First-principles data

Q: What does CHGNet 0.3.0+D3(BJ) (machine-learned potential) give for cubic Xe (space group Im3̄m)?
A: The volume is 70.2 Å³ per atom.

Q: What does PBE0 give for orthorhombic CsKAs₃ (space group Fmmm)?
A: The calculated smallest direct gap is 1.540 eV.

Task: estimate the r2SCAN result for rhombohedral MgTi₂C (space group R3̄m) (+1.8% shear deformation between [112̄0] and [0001]).
Answer: mean distance to the nearest neighbour 2.355 Å, shortest distance from Mg to its first shell of neighbours 3.091 Å and longest distance from Mg to its first shell of neighbours 3.175 Å

Task: estimate the r2SCAN result for monoclinic Mo₂Ni₂Ge₃Si (space group Pm).
Answer: density of states within about 0.2 eV of the Fermi level 0.573 states/eV per atom

Task: estimate the r2SCAN+SOC result for trigonal PbMn₂Cl₆ (space group P3̄1m).
Answer: largest spin moment on one atom 4.502 μB and largest orbital moment on one atom, in size 0.005 μB

Task: estimate the PBE0 result for rock-salt CaO (uniaxially strained by +2.4% along [110]).
Answer: calculated smallest direct gap 6.391 eV
Experimentally, unstrained CaO (Fm-3m) has a smallest direct gap of 7.08 eV (assigned to Γ though others put the least direct gap at X, at an unstated temperature).

Task: estimate the r2SCAN result for monoclinic InB₃N₄ (space group Cm).
Answer: volume 8.7 Å³ per atom

Task: estimate the PET-OMat-S (machine-learned potential) result for tetragonal FeHf₂Ga₂ (space group P4/mbm).
Answer: lowest optical phonon at the zone centre (negative if imaginary) 27.44 cm⁻¹

Task: estimate the LDA result for hexagonal Sn₄B₂TeSe (space group P6̄m2).
Answer: volume 19.9 Å³ per atom

Task: estimate the HSE06 result for monoclinic CsKI₂O₆ (space group Pm).
Answer: lattice constant a 4.580 Å, lattice constant b 6.490 Å, lattice constant c 6.580 Å, density 4.432 g/cm³, mean distance to the nearest neighbour 2.051 Å and β of the conventional cell 91.55 °

Q: What does DSH give for orthorhombic SbInO₃ (space group Pnma)?
A: The calculated smallest direct gap is 3.536 eV.

Task: estimate the r2SCAN+D3(BJ) result for rhombohedral COTe (space group R3m) (uniaxially strained by +1% along [112̄0]) (remark: doubtful: the differences between the cells may be largely numerical noise or rounding).
Answer: lowest optical phonon at the zone centre (negative if imaginary) 75.59 cm⁻¹

Task: estimate the PBEsol result for tetragonal Pb₂HfNbO₆ (space group P4/mmm).
Answer: volume 13.6 Å³ per atom

Task: estimate the r2SCAN result for rhombohedral Ti₂InN (space group R3̄m).
Answer: density 6.500 g/cm³, mean distance to the nearest neighbour 2.317 Å, lattice constant a 3.067 Å, lattice constant c 21.12 Å and mean distance from the In site to its 12 nearest neighbours 3.026 Å
When Ti2InN (hexagonal, P63/mmc) is measured, the density is 6.54 g/cm³ (X-ray density).

Task: estimate the rev-vdW-DF2 result for rhombohedral MgPSe₃ (space group R3̄).
Answer: formation energy -0.61 eV per atom

Task: estimate the LDA result for hexagonal NbP₂ (space group P6/mmm).
Answer: volume 14.1 Å³ per atom